DFT results

crystal & space group & case & observed & theory & remark & result \\
\hline
trigonal Se & P3_121 & ε_biax = +3% in the (0001) plane & unstrained Se (trigonal, P3121): hole mass 1.4 m_e (density-of-states) & r²SCAN+D3(BJ) & - & mh* (harmonic average over directions) 0.452 mₑ; E_strained − E_unstrained 2.724 meV per atom; average in-plane stress (tensile positive) 0.507 GPa \\
Fe2Ni3 & P-3m1 & ε_biax = -4.5% in the (0001) plane & - & PBE & - & cell length a 2.396 Å; c 20.81 Å; mass per unit volume 9.238 g/cm³; average nearest-neighbor distance ⟨dNN⟩ 2.390 Å; d_min(Ni–first shell) 2.396 Å; maximum first-shell bond length around nickel 2.526 Å \\
MgCdZnO3 & P3m1 & uniaxial strain ∥ [1-100]: +1.5%, transverse dimensions constant & - & PBE & - & E_strained − E_unstrained 1.686 meV per atom; tension-positive uniaxial stress 3.225 GPa \\
Rb2PtC2 & P-3m1 & - & - & PET-OMat-S (machine-learned potential) & - & heat of formation -0.14 eV per atom \\
MgPbF6 & P4/mmm & under 4.5 GPa & MgPbF6 (R-3) at ambient pressure: volume 13.88 Å³/atom (diffraction) & PBEsol & - & cell volume per atom 16.8 Å^3/atom \\
SnSiO4 & P2 & ε_biax = +1% in the (001) plane & - & rigid-ion Morse (force field) & - & E_strained − E_unstrained 0.296 meV per atom; average in-plane stress (tensile positive) 0.288 GPa \\
CoZnO2 & P3m1 & -1% biaxial strain in the (0001) plane & - & PBEsol & not the ground state & mean magnitude of the group velocity on the Fermi surface 1.331 10⁵ m/s; degree of spin polarisation around EF -53.40 %; maximum atom-resolved spin moment 2.311 μ_B \\
wurtzite CdTe & - & uniaxial [1-100] strain of +1% & unstrained CdTe (zincblende, F-43m): electron mass 0.1 m_e & SCAN & - & effective mass of electrons 0.08 mₑ \\
HfRh3 & Pm-3m & at 20 GPa & - & rSCAN & - & electronic density of states near the Fermi level (within about 0.2 eV) 0.714 states/eV per atom; mean magnitude of the group velocity on the Fermi surface 5.131 10⁵ m/s \\
rock salt YAs & Fm-3m & - & - & rSCAN & without LO-TO splitting & ω_max(Γ) 177 cm⁻¹ \\
In3AlNSb3 & Pmm2 & - & - & PBE & - & heat of formation 0.12 eV per atom \\
TaRu2Ag & Fm-3m & under 5 GPa & - & LDA+SOC & - & electronic density of states near the Fermi level (within about 0.2 eV) 1.256 states/eV per atom; mean magnitude of the group velocity on the Fermi surface 3.113 10⁵ m/s \\
Zr5AgSb3 & P63/mcm & - & - & PBE & - & electronic density of states near the Fermi level (within about 0.4 eV) 0.658 states/eV per atom \\
SiGe3 & P3m1 & ε_biax = +1.5% in the (0001) plane & - & PBEsol & - & cell volume per atom 22.7 Å^3/atom \\
Ba3In2O6 & I4/mmm & - & volume 17.29 Å³/atom (diffraction) & PBEsol & - & cell volume per atom 17.2 Å^3/atom \\
Bi2Sb2Se3Te3 & Pm & -1.5% biaxial strain in the (001) plane & - & PET-MAD-S 1.6+D3(BJ) (machine-learned potential) & - & cell volume per atom 30.6 Å^3/atom \\
MoMn3Ge4 & R3 & - & - & MACE-MPA-0 (machine-learned potential) & - & minimum optical phonon frequency ω_min at the Γ point (imaginary modes negative) 102.2 cm⁻¹ \\
ScAlN2 & R-3m & uniaxial [11-20] strain of +2% & - & HSE06 & - & calculated lowest direct band-gap energy E_dir 3.874 eV \\
BiSb & Fm-3m & - & - & TPSS & - & total-energy difference E − E_R3m 43.80 meV per atom \\
TiNiGe2Si2 & F222 & - & - & PBE & - & heat of formation -0.11 eV per atom \\
NaMgF3 & Pm-3m & - & NaMgF3 (Pnma): volume 11.27 Å³/atom (275 K, diffraction) & PET-OMAD-S (machine-learned potential) & - & cell volume per atom 12.0 Å^3/atom \\
KNaPt4Se3S3 & Cm & ε_biax = +1.6% in the (001) plane & - & PET-OMAD-S+D3(BJ) (machine-learned potential) & - & E_strained − E_unstrained 3.021 meV per atom; average in-plane stress (tensile positive) 1.484 GPa \\
W2Mo5N7 & P-6m2 & - & - & PET-OMat-S (machine-learned potential) & - & heat of formation -0.35 eV per atom \\
SrPbSn2O6 & P4/mmm & - & - & r²SCAN & - & heat of formation -2.00 eV per atom \\
Re2WMoTe8 & Pm & - & - & optB88-vdW & - & cell volume per atom 27.2 Å^3/atom \\
CaZnO2 & P3m1 & under 0.5 GPa & - & PBE & - & cell length a 3.557 Å; c 5.494 Å; mass per unit volume 3.792 g/cm³; average nearest-neighbor distance ⟨dNN⟩ 2.054 Å; mean Ca-site bond distance (CN = 4) 2.205 Å \\
SrSnS3 & R3m & - & - & rev-vdW-DF2 & - & cell volume per atom 24.1 Å^3/atom \\
InGa3Se2S2 & P3m1 & - & - & PET-OMAD-S+D3(BJ) (machine-learned potential) & - & cell volume per atom 22.6 Å^3/atom \\
olivine LiFePO4 & - & ε_biax = +1.6% in the (100) plane & unstrained LiFePO4 (olivine, Pnma): ordered moment 3.93 μB (single crystal, for Fe, 10 K, single-crystal neutron diffraction) & HSE03 & not the ground state & maximum atom-resolved spin moment 3.712 μ_B \\
Ga3PO7 & R3m & - & - & PBEsol & without LO-TO splitting & ω_max(Γ) 1109 cm⁻¹ \\
YSc3InN5 & Cm & uniaxial [010] strain of +2.4% & - & r²SCAN & - & effective mass of electrons 0.41 mₑ \\
A15 V3Ga & Pm-3n & - & - & PET-OMat-S (machine-learned potential) & - & heat of formation -0.17 eV per atom \\